ZnCo2O3 in Cmc21 / r2SCAN+U / site magnetic moment (max.) 2.47 μ_B / net magnetization 0.00 T / energy of the lowest non-ferromagnetic order relative to the ferromagnetic state -38 meV per magnetic atom
LaBiO2Te in I4mm / r2SCAN+rVV10 / volume 21.0 A^3/atom
Cr4AlB4 in Immm / PBE / volume 9.0 A^3/atom
LiBaSb (lithium barium antimonide) in Pnma / HSE06 / calculated Eg 1.06 eV
NaLiZnCl4 (sodium lithium zinc chloride) in I-4 / r2SCANh / formation energy from the elements -1.78 eV per atom
Na4Fe2O5 (sodium iron oxide) in P-1 / r²SCAN / magnetic moment per atom 0.00 Bohr magnetons per atom
CuTe2Cl in Pcca / r2SCAN+rVV10 / ρ_calc 5.54 g/cm3 / decomposition energy (negative if stable) -46 meV per atom / E_coh 2.99 eV per atom
boron nitride in P-6m2 / r2SCAN+rVV10 / volume 8.8 A^3/atom; vs experiment: BN (F-43m): volume = 5.91 Å³/atom (diffraction)
Ti3N (titanium nitride) in P6322 / PBE / ρ_calc 4.71 g/cm3 / decomposition energy (negative if stable) 17 meV per atom / E_coh 6.25 eV per atom / N(EF) 0.41 per eV per atom
KPdCrF6 (potassium palladium chromium fluoride) in F-43m / r2SCAN+U / site magnetic moment (max.) 2.47 μ_B / net magnetization 0.43 T / energy of the lowest non-ferromagnetic order relative to the ferromagnetic state 23 meV per magnetic atom
BaNbS3 (barium niobium sulfide) in P63/mmc / r²SCAN / formation energy from the elements -1.74 eV per atom
Li6NI2Cl in I4/m / HSE06 / calculated Eg 3.62 eV
elemental bromine in Cmce / r2SCAN+D3 / magnetic moment per atom 0.00 Bohr magnetons per atom
Ti2W2Os2Si3 (titanium tungsten osmium silicide) in Ima2 / PBE / magnetic moment per atom 0.00 Bohr magnetons per atom
Ba3SeF4 in R-3m / r²SCAN / r2SCAN electronic dielectric constant 2.98
CaAl2Se4 (calcium aluminum selenide) in P4/nbm / r²SCAN / ρ_calc 3.84 g/cm3 / decomposition energy (negative if stable) 9 meV per atom / E_coh 4.17 eV per atom
W2RuRhB2 (tungsten ruthenium rhodium boride) in Amm2 / r²SCAN / magnetic moment per atom 0.00 Bohr magnetons per atom
magnesium hafnate in R3c / PBE0 / calculated smallest direct band-gap energy Eg,dir 7.66 eV / ρ_calc 7.32 g/cm3 / decomposition energy (negative if stable) 30 meV per atom
BeAl2O4 in Fd-3m / HSE06 / formation energy from the elements -3.04 eV per atom; vs experiment: BeAl2O4 (Pnma): formation enthalpy = -2301 kJ/mol (298 K, Kubaschewski's thermochemical tables)
La2NiRuO6 in R-3 / r2SCAN+U / ρ_calc 7.25 g/cm3 / decomposition energy (negative if stable) 9 meV per atom
TlSr2I5 (thallium strontium iodide) in I4cm / PBE / ρ_calc 5.07 g/cm3 / decomposition energy (negative if stable) 50 meV per atom / E_coh 2.89 eV per atom; vs experiment: TlSr2I5 (P21/c): density = 5.3 g/cm³ (single crystal, Eu-doped)
tavorite-type iron(III) hydroxide sulfate / PBEsol / magnetic moment per atom 0.00 Bohr magnetons per atom
IrBiOS2 in C2/m / HSE06 / calculated smallest direct band-gap energy Eg,dir 1.62 eV
YRuGe in P-62m / r²SCAN / ρ_calc 7.93 g/cm3 / E_coh 5.51 eV per atom / N(EF) 0.303 per eV per atom